Computed values

ordered Cs₀.₅K₀.₅Ag₂Cl₂I₀.₅Br₀.₅ (Pm), neutral interstitial hydrogen atom, 24-atom cell | r²SCAN+D3(BJ) | calculated highest occupied to lowest unoccupied eigenvalue gap 0.000 eV
ordered Ge₀.₇Si₀.₃ (R3m), neutral vacancy on the germanium sublattice (site 5 of 7), 30-atom cell, Si-rich | DFT (LDA) (remark: doubtful: it includes the strain energy of another functional's geometry) | defect formation energy 2.80 eV
ordered Hf₀.₅Ti₀.₅Si₂ (F222) | DFT (PBEsol) | D(E) averaged from about 0.4 eV below to about 0.4 eV above E_F 0.352 states/eV per atom
delta-GaSe, two-dimensional structure, 1 layer | HSE06@PBE | calculated band gap 2.85 eV [experiment: GaSe (P63mc): band gap = 3.5 eV (film, 1 layer, 77 K, scanning tunnelling spectroscopy)]
Pb3HgSeTe3 (Amm2), (010) surface, 6.1 Å film | DFT (PBEsol) | calculated band gap 0.59 eV
CuNi₃Zn₄ (I4/mmm), silver atom occupying a nickel lattice site (next to 4 Ni and 8 Zn), under +1.6% of biaxial strain in the (001) plane, 16.7% Ag | WC | D(E) averaged from about 0.4 eV below to about 0.4 eV above E_F 0.410 states/eV per atom
ordered Hf₀.₂Zr₀.₄Ti₀.₄N (C2/m) | DFT (r2SCAN) | D(E) averaged from about 0.4 eV below to about 0.4 eV above E_F 0.367 states/eV per atom
FeNiB₂(010) slab (Pmn2₁), 15.6 Å film | DFT (PBEsol) (remark: doubtful) | D(E) averaged from about 0.2 eV below to about 0.2 eV above E_F 0.656 states/eV per atom
TaAsP (C2/m), (010) surface, 8.3 Å film | MACE-MPA-0 (machine-learned potential) | γ_surf 1.62 J/m^2
TaCr₂(10-10) slab (P6₃/mmc), 4.2 Å film | DFT (r2SCAN) (remark: doubtful) | workfunction 4.41 eV
CsOs₂O₆ (I4₁/amd) | DFT (PBEsol) (remark: doubtful: the average over energy may be far from the value at the Fermi level itself, and can even change the other way) | D(E) averaged from about 0.4 eV below to about 0.4 eV above E_F 0.613 states/eV per atom
Rb₂LiRhCl₆(10-10) slab (P-3m1), 17.9 Å film | BLYP | calculated minimum direct energy gap 1.763 eV